Calculated properties

* orthorhombic TiRuSi (Pnma), -4.5% biaxial strain in the (001) plane: HSE06 volume 13.7 Å³/atom; vs measured: unstrained TiRuSi (Ima2): volume = 14.16 Å³/atom (diffraction)
* trigonal TiSi2C3 (P3m1): r2SCAN+rVV10 volume 10.6 Å³/atom
* monoclinic PdPbS2Te (C2/m): vdW-DF-C09 (remark: doubtful: it includes the strain energy of another functional's geometry) enthalpy of formation -0.37 eV/atom
* orthorhombic Ba3NbO5 (Immm): MS-PBEl near-Fermi-level density of states (DOS, window half-width ≈ 0.2 eV) 0.458 states/eV per atom
* C2N4O4S3 (C2/c), -3% biaxial strain in the (001) plane: r2SCAN+rVV10 m_e* 2.46 mₑ
* orthorhombic Mn3HgS4 (Pmm2), on the lattice of Cd3HgS4: HSE06 theoretical band gap 1.43 eV
* RhPt3 (Pm-3m), +1.2% biaxial strain in the (001) plane: LAK theoretical band gap 0.00 eV
* triclinic C18H24N2O4 (P-1): PBEsol+D3(BJ) directional harmonic mean hole mass ⟨1/m_h*⟩⁻¹ 1.685 mₑ
* InB4N5 (I-4): SevenNet-l3i5 (machine-learned potential) enthalpy of formation -0.56 eV/atom
* La4Ti3O12 (R-3), +0.8% biaxial strain in the (0001) plane: r²SCAN unit-cell edge length a 5.610 angstrom, unit-cell parameter c 26.04 angstrom, crystal density 6.256 g/cm3, mean nearest-neighbour (NN) spacing 2.030 angstrom, distance from titanium to the closest atom in its first coordination shell 1.874 angstrom, maximum distance from Ti to its first-shell neighbors 2.110 angstrom; vs measured: unstrained La4Ti3O12 (R-3): a = 5.561, c = 26.24 Å (diffraction)
* tetragonal NbRu2Al (P4/mmm), P4/mmm order with 67% unlike pairs: GGA-PBEsol near-Fermi-level density of states (DOS, window half-width ≈ 0.4 eV) 0.230 states/eV per atom, relative energy vs. Fm-3m ordering 59.41 meV atom⁻¹
* monoclinic ZrVPt2Se8 (P2/m): r2SCAN+rVV10 unit-cell edge length a 6.219 angstrom, lattice parameter b 3.671 angstrom, unit-cell parameter c 11.78 angstrom, crystal density 7.188 g/cm3, mean nearest-neighbour (NN) spacing 2.545 angstrom, interaxial angle β in the conventional cell 91.50 deg
* monoclinic TiNb4 (C2/m): r²SCAN near-Fermi-level density of states (DOS, window half-width ≈ 0.2 eV) 1.347 states/eV per atom, polycrystalline shear modulus in the Voigt-Reuss-Hill approximation 35.09 GPa, E_VRH 98.20 GPa, VRH Poisson's ratio 0.399, v_L (polycrystal) 5.168 km/s, transverse elastic wave velocity in the polycrystal 2.118 km/s
* trigonal BeZn5Te6 (P3m1): r²SCAN unit-cell edge length a 4.259 angstrom, unit-cell parameter c 21.09 angstrom, crystal density 5.519 g/cm3, mean nearest-neighbour (NN) spacing 2.597 angstrom
* Mo2S2SeTe, ultrathin sheet, +0.8% biaxial strain in its plane: HSE12s theoretical band gap 1.68 eV
* SrIrCo (Imma): PBEsol+SOC near-Fermi-level density of states (DOS, window half-width ≈ 0.2 eV) 1.266 states/eV per atom, max. atomic spin moment m_s 1.462 Bohr magnetons, highest atom-resolved orbital moment m_L in absolute value 0.180 Bohr magnetons
* fluorite-type NpH2: rVV10 (remark: not the ground state) theoretical band gap 0.00 eV
* trigonal WTi2S6 (P-31m): GGA-PBEsol volume 18.0 Å³/atom
* orthorhombic HfTi2Cu4Si4 (Imm2), +1% biaxial strain in the (010) plane: CHGNet 0.3.0 (machine-learned potential) volume 14.1 Å³/atom
* wurtzite CuH: optB88-vdW (remark: without LO-TO splitting) top zone-centre optical mode 1088 cm⁻¹
* GaAl4BP6 (Cm): GGA-PBEsol volume 18.8 Å³/atom
* cubic Pd7Au (Fm-3m): WC volume 15.0 Å³/atom
* orthorhombic Ta2Ir5Rh (Amm2): r²SCAN near-Fermi-level density of states (DOS, window half-width ≈ 0.2 eV) 0.369 states/eV per atom
* In6TaVO8 (Pmm2), -1.6% biaxial strain in the (001) plane: r²SCAN E_strain 2.199 meV atom⁻¹, average in-plane normal stress (+ tensile, − compressive) -1.107 GPa